DFT results

Calculations on monoclinic Ta2SnTe6 (C2/m, No. 12) with rVV10 yield a density of states within about 0.4 eV of the Fermi level of 0.537 states/eV per atom, a shear modulus (Hill average) of 16.32 GPa, a Young's modulus (Hill average) of 41.87 GPa and a Poisson's ratio (Hill average) of 0.283.

With HSE, we obtain for the (11-20) face of hexagonal Zr4SiC2P (P-6m2, No. 187) (film 8.4 angstroms in thickness) a density of states within about 0.2 eV of the Fermi level of 0.242 states/eV per atom.

Calculations on rhombohedral PdCu6 (R-3m, No. 166) with HSE yield a density of states within about 0.4 eV of the Fermi level of 0.228 states/eV per atom.

Calculations on tetragonal Ti4CoAg (P4/mmm, No. 123) with GGA-PBEsol yield a density of states within about 0.2 eV of the Fermi level of 0.670 states/eV per atom, a spin polarisation near the Fermi level of -0.11 %, a shear modulus (Hill average) of 61.95 GPa, a Young's modulus (Hill average) of 162.0 GPa, an elastic constant C11 of 236.9 GPa and an elastic constant C12 of 77.70 GPa.

With LDA, we obtain for Ag4BC23F20 (Imm2) a largest spin moment on one atom of 0.251 μB.

With r²SCAN+rVV10, we obtain for the (001) face of monoclinic Fe4Pt3Pd2 (C2/m, No. 12) (film 15.3 angstroms in thickness) a surface energy of 2.5 J/m2.

With GGA-PBEsol, we obtain for tetragonal Ag2CuTaTe4 (P-42m, No. 111) a hole mass (harmonic mean over directions) of 0.499 m_e, a shear modulus (Hill average) of 14.19 GPa, a Young's modulus (Hill average) of 36.00 GPa, an elastic constant C11 of 49.45 GPa, an elastic constant C12 of 12.62 GPa and an elastic constant C13 of 14.30 GPa.

Calculations on rhombohedral Li2MgMnF6 (R3, No. 146) with LMBJ yield a largest spin moment on one atom of 4.706 μB.

Calculations on a sulfur-for-oxygen substitution (S_O) (site 3 of 3) in monoclinic Hf3VO8 (C2/m, No. 12) (substituted fraction x = 1/32) with r²SCAN yield a lattice constant a of 9.513 Å, a lattice constant b of 6.345 Å, a lattice constant c of 4.801 Å, a mean distance from the doped site to its 3 nearest neighbours of 2.442 Å and a change in volume per atom of 1.802 %.

Calculations on Cd2ZnS2Te (Imm2) with HSE yield a computed band gap of 1.4 eV.

With r²SCAN, we obtain for the (11-20) face of hexagonal Ti4AuInC2 (P-6m2, No. 187) (film 4.6 angstroms in thickness) a mean distance to the nearest neighbour of 2.249 Å, a distance between the film's outermost nuclei of 3.525 Å and a shortest distance between two atoms of 1.982 Å.

With PET-OMat-S (machine-learned potential), we obtain for WRh3 (Pmmn) a volume of 14 Å³/atom. Experiment gives WRh3 (P63/mmc) a volume of 14.00 Å³/atom (diffraction).

Calculations on a sheet of monoclinic V2CdBr6 (C2/m, No. 12) (layer count 1) with rVV10 (remark: not the ground state) yield a largest spin moment on one atom of 2.655 μB.

With HSE, we obtain for a gallium-for-zinc substitution (Ga_Zn) (site 1 of 3) in orthorhombic Ba2PdZn4Ge3 (C222, No. 21) (substituted fraction x = 1/12) (remark: doubtful: it includes the strain energy of another functional's geometry) a substitution energy of -0.1 eV.

Calculations on a neutral missing barium atom (v_Ba) (site 1 of 2) in monoclinic Ba4AgGe (C2/c, No. 15) (24 atoms/cell) with GGA-PBEsol yield a mean outward shift of the defect site's first shell of neighbours of 0.534 Å and a largest shift of a host atom of 1.386 Å.

With HSE, we obtain for tetragonal La2AgAl7 (P-4m2, No. 115) a density of states within about 0.4 eV of the Fermi level of 0.280 states/eV per atom.